Computed values

LDA gives BaZn2As2 (Pnma, No. 62) (uniaxial [100] strain of -3%) a length of lattice vector a of 9.442 Å, a unit-cell parameter b of 4.221 Å, a length of lattice vector c of 10.74 Å, a density ρ of 6.487 g/cm3, an average nearest-neighbor distance of 2.603 Å and a distance from arsenic to the closest atom in its first coordination shell of 2.436 Å. In the lab, BaZn2As2 (Pnma) shows a = 10.01, b = 4.246, c = 10.91 Å (diffraction, on the paper's own axes).

vdW-DF-C09 gives Ba2CaTi3O9 (P-3m1) (on the lattice of Ba2SrTi3O9) an effective mass of electrons of 0.56 m_0.

MACE-MPA-0 (machine-learned potential) predicts that Zr2Nb2MoC5 (R-3m) (-1.5% biaxial strain in the (11-20) plane) has an energy relative to the unstrained structure of 9.251 meV atom⁻¹ and a mean in-plane normal stress in the tension-positive convention of -8.418 GPa.

PET-OMat-S (machine-learned potential) predicts that hexagonal BaZrSe3 (P63/mmc) has a cell volume per atom of 29.0 A^3/atom.

PBE gives Ca5Ge3H (I4/mcm, No. 140) (+4.5% shear, axes [100] and [001]) a calculated electronic band gap of 0.00 eV.

PET-OMat-S (machine-learned potential) gives In3Al2N5 (R3m, No. 160) a formation energy per atom of -0.44 eV per atom.

PBEsol predicts that WSiC2 (P3m1) (-3.6% biaxial strain in the (0001) plane, other dimensions held) has a calculated electronic band gap of 0.00 eV.

SevenNet-l3i5 (machine-learned potential) predicts that Zr2TiVC4 (Pmmm, No. 47) has a formation energy per atom of -0.59 eV per atom.

LAK gives Y2Sc2InN5 (R3m) an effective mass of electrons of 0.41 m_0.

LDA gives Heusler LiRhGa2 a density of states N(E) averaged over approximately E_F ± 0.2 eV of 0.423 states/eV per atom and a mean magnitude of the group velocity on the Fermi surface of 7.615 10⁵ m/s.

PBE predicts that La2ScLuO6 (Pm, No. 6) (uniaxial [001] strain of +0.5%) has a length of lattice vector a of 6.151 Å, a unit-cell parameter b of 3.865 Å, a length of lattice vector c of 6.246 Å, a density ρ of 6.668 g/cm3, an average nearest-neighbor distance of 2.199 Å and a distance from scandium to the closest atom in its first coordination shell of 2.009 Å.

r²SCAN predicts that Ag3Cu3Sn2 (Pm) (+2.4% biaxial strain in the (001) plane) has a length of lattice vector a of 4.976 Å, a unit-cell parameter b of 4.544 Å, a length of lattice vector c of 5.912 Å, a density ρ of 9.340 g/cm3, an average nearest-neighbor distance of 2.712 Å and a distance from copper to the closest atom in its first coordination shell of 2.630 Å.

PBEsol predicts that Rb4HfSe4 (P-43m, No. 215) has a B_0 of 16 GPa.

PBEsol gives HfZrNbN3 (P3m1) a density of states N(E) averaged over approximately E_F ± 0.2 eV of 0.364 states/eV per atom.

PBEsol predicts that Mg2RuO4 (Cmce, No. 64) has a density of states N(E) averaged over approximately E_F ± 0.4 eV of 0.463 states/eV per atom, a DOS spin polarization near E_F of -63.18 % and a highest spin magnetic moment among all atomic sites of 1.371 Bohr magnetons.

PBE predicts that Sr2HfPbO6 (P4/mmm, No. 123) has a formation energy per atom of -2.48 eV per atom.

HSE06@PBE predicts that ferroelectric orthorhombic HfO2 (+0.8% (010) biaxial strain) has a calculated electronic band gap of 6.28 eV. Experimentally, unstrained HfO2 (phase not stated) has a band gap of 5.9 eV.

PBEsol gives a two-dimensional structure of VSSe a highest spin magnetic moment among all atomic sites of 0.639 Bohr magnetons.

PBEsol predicts that YAlO3 (Imma, No. 74) (uniaxial [001] strain of +1.5%) has a length of lattice vector a of 5.179 Å, a unit-cell parameter b of 7.367 Å, a length of lattice vector c of 5.316 Å, a density ρ of 5.366 g/cm3, an average nearest-neighbor distance of 1.964 Å and a distance from yttrium to the closest atom in its first coordination shell of 2.238 Å. Experiment gives YAlO3 (orthorhombic, Pnma) a density of 5.35 g/cm³ (single crystal, undoped).

PBE predicts that Ba6SnPbO2 (Fm-3m, No. 225) has a calculated electronic band gap of 0.00 eV.

PBE predicts that HfZrTi2Se8 (Pmm2) (-2% biaxial strain in the (001) plane) has a calculated electronic band gap of 0.00 eV.

r2SCAN+D3(BJ)-ATM gives Mo4Se5Te3 (Pm, No. 6) a cell volume per atom of 22.8 A^3/atom.

PBEsol predicts that LaNbO4 (P-4m2, No. 115) (4 GPa) has a length of lattice vector a of 3.582 Å, a length of lattice vector c of 5.629 Å, a density ρ of 6.800 g/cm3, an average nearest-neighbor distance of 2.147 Å and a mean bond length between the La site and its 4 nearest neighbours of 2.271 Å. Measurements on LaNbO4 (monoclinic, C2/c) at ambient pressure find a density of 5.906 g/cm³ (powder, X-ray density, XRD unit cell).

r²SCAN predicts that Pb2NCl (R-3m, No. 166) (2 GPa) has a density of states N(E) averaged over approximately E_F ± 0.2 eV of 0.095 states/eV per atom.